According to r2SCAN, against HSE06's band edges, the point defect H$_\text{i}$ in CuGaTe$_4$Zn$_2$ (P222$_1$, No. 17) has an E$_C$ − E$_D$ of 0.64 eV, an acceptor charge transition level referenced to the VBM of 0.79 eV, a depth ΔE of the deepest defect level from the closer of E$_c$ and E$_v$ of 0.64 eV and a H⁺ interstitial formation energy at the valence band edge of 1.22 eV.
At the r2SCAN meta-GGA level, the (110) surface of Mg2GaF7 (P42/mnm) shows a CO adsorption energy E$_{ads}$ from the exchange-correlation functional used in this trial of -0.61 eV and a bond length of adsorbed CO of 1.119 Å.
At the r2SCAN+rVV10 level, As$_3$La$_2$Li$_3$ (P6$_3$/mcm, No. 193) shows a formation enthalpy of -1.21 eV per atom.
According to r2SCAN meta-GGA, OV$_3$ (C2/m, No. 12) has a mean atomic volume of 11.2 Å3/atom.
At the r2SCAN+rVV10 level, Co$_4$CuPd$_2$Te$_{12}$ (Cm, No. 8) shows a formation enthalpy of -0.20 eV per atom.
According to r2SCAN meta-GGA, monoclinic Li2ZrO3 (C2/c) has a calculated E$_g$ of 4.47 eV. Experimentally, Li2ZrO3 (C2/c) has a smallest direct gap of 5.5 eV (powder, UV-vis diffuse reflectance).
At the HSE06 hybrid DFT level, indium disilicate (In$_2$Si$_2$O$_7$) (P2$_1$/c, No. 14) shows a calculated smallest valence-to-conduction band separation at the same k-point of 4.78 eV, a ρ$_{calc}$ of 5.05 g/cm³ and an energy above the convex hull of competing phases of -9 meV per atom. Experiment gives In2Si2O7 (C2/m) a density of 5112 kg/m³, or 5.112 g/cm³.
At the r2SCAN+U level, iron vanadate (FeVO$_4$) (P$\bar{1}$, No. 2) (element: O, face: (1 0 0)) shows a surface oxygen vacancy formation energy of 1.91 eV.
At the r2SCAN meta-GGA level, Ga$_2$O$_7$Si$_2$ (C2/c, No. 15) shows a bulk modulus B$_0$ of 129 GPa.
According to r2SCAN+rVV10, GeHf$_2$InTe$_2$ (P$\bar{4}$m2, No. 115) has a formation enthalpy of -0.66 eV per atom.
At the r2SCAN meta-GGA level, Zr2Ni6Rh (C2/m) shows a bulk modulus B$_0$ of 198 GPa.
According to HSE06 hybrid DFT, Li3Ba5Ag2Te5F5 (P2/c) has a magnetic moment of 0.00 Bohr magnetons per atom.